- BaSn₅ in P6/mmm: BLYP formation energy -0.16 eV atom⁻¹
- rubidium iron molybdate (RbFeMo₂O₈) in P3̄m1: optB86b-vdW (remark: without LO-TO splitting) ω_max(Γ) 931 cm⁻¹
- GaV4S8 in F-43m: BEEF-vdW net magnetic moment μ 0.38 μB/atom; vs experimental value: saturation moment per atom 0.062 μB
- C54 titanium disilicide in Fddd: RPBE formation energy -0.52 eV atom⁻¹; vs experimental value: formation enthalpy -42.9 kcal/mol, or -0.62 eV/atom (298 K)
- L12 FeNi₃: r2SCAN+rVV10 unit-cell parameter a 3.502 Å; vs experimental value: a = 3.552 Å (ordered Cu3Au type)
- Co₂Al₅ in P6₃/mmc: r2SCAN unit-cell parameter a 7.602 Å, length of lattice vector c 7.514 Å; vs experimental value: a = 7.66, c = 7.59 Å (D8_11 (Co2Al5 type))
- gadolinium hexaboride (GdB₆) in Pm3̄m: optB86b-vdW Gd spin magnetic moment ms 6.77 μ_B; vs experimental value: ordered moment 6.9 μB (for Gd, by neutron diffraction)
- hydrogen trititanate (Ti₃O₅(OH)₂) in C2/m: optB88-vdW unit-cell parameter a 15.973 Å, lattice parameter b 3.742 Å, length of lattice vector c 9.484 Å, β angle 98.51 °
- rubidium hexafluorozirconate (Rb₂ZrF₆) in P3̄m1: PBE+D3 formation energy -3.44 eV atom⁻¹
- K₃NaSn₃Se₈ in P4/nbm: r2SCAN unit-cell parameter a 8.230 Å, length of lattice vector c 13.789 Å
- CdCl2-type cobalt chloride, on the r2SCAN+U+rVV10 structure: r2SCAN+U+rVV10 with independent particles and r2SCAN+U+rVV10's gap optical dielectric constant 3.83
- Ba2EuSbO6 in Fm-3m: r2SCAN unit-cell parameter a 8.514 Å; vs experimental value: a = 8.489 Å
- omeiite (OsAs2) in Pnnm, on the r2SCAN structure: TASK calculated band-gap energy 0.93 eV; vs experimental value: band gap 0.9 eV (powder, 300 K, optical reflectance)
- Na₂SrGeS₄ in R3c: PBE volume per atom 24.1 Å³/atom; vs experimental value: volume 23.15 Å³/atom (296 K, diffraction)
- argyrodite (Ag₈GeS₆): revPBE (remark: it relaxed far from the starting structure) calculated minimum direct band gap 0.71 eV; vs experimental value: band gap 1.39 eV (single crystal, photocurrent quantum yield spectra)
- ZrW2O8 in P213: PBE+D3 (remark: D3 may have made this false) bulk modulus B 90 GPa; vs experimental value: bulk modulus 72.5 GPa (cubic)
- sillenite Bi₁₂TiO₂₀: optB86b-vdW unit-cell parameter a 10.189 Å; vs experimental value: a = 10.176 Å (γ, bcc sillenite)
- Pd3Pb in Pm-3m: optB86b-vdW formation energy -0.29 eV atom⁻¹; vs experimental value: formation enthalpy -118.4 kJ/mol (high-temperature direct synthesis calorimetry)
- manganese phosphorus trisulfide (MnPS₃) in C2/m: r2SCAN+D4 volume per atom 20.5 Å³/atom
- rock-salt NbC in Fm-3m: HSEsol formation energy -0.71 eV atom⁻¹; vs experimental value: formation enthalpy -138 kJ/mol (298 K)
- zinc-blende BP in F-43m, on the r2SCAN structure: LC-ωPBE calculated minimum direct band gap 9.00 eV; vs experimental value: BP (F-43m): smallest direct gap 4.25 eV (film, photo- and electroreflectance)
- BeTe in F-43m: r2SCAN+D4 aggregate shear modulus 43.4 GPa, E_iso 105 GPa, effective isotropic Poisson ratio 0.211, elastic stiffness coefficient c11 103 GPa, elastic stiffness coefficient c12 39.4 GPa, elastic stiffness coefficient c13 39.4 GPa; vs experimental value: BeTe (F-43m): C11 89 GPa (film, Raman frequencies of folded acoustic phonons)
- Bi₂MoO₆ in P2₁/c: LDA unit-cell parameter a 16.858 Å, lattice parameter b 22.114 Å, length of lattice vector c 5.486 Å, β angle 90.34 °
- AuCu3-type YPt₃: r2SCAN+rVV10 formation energy -1.05 eV atom⁻¹; vs experimental value: formation enthalpy -348 kJ/mol (give or take 0.021, by direct synthesis calorimetry)